Within AM05, cubic CaSiO3 perovskite in Pm-3m, no. 221 (-0.75% equibiaxial strain in (001)) is found to have an average volume per atom of 9.1 Å3/atom. As measured, unstrained CaSiO3 (P-1) has a volume of 12.18 Å³/atom (diffraction).

Within PBEsol, BaAu2SiS3Se in C2 (C2 order with 50% unlike pairs) is found to have an orientationally averaged effective hole mass (harmonic average) of 0.366 m_e and an E − E(P1 order, 50% unlike pairs) of -0.800 meV atom⁻¹.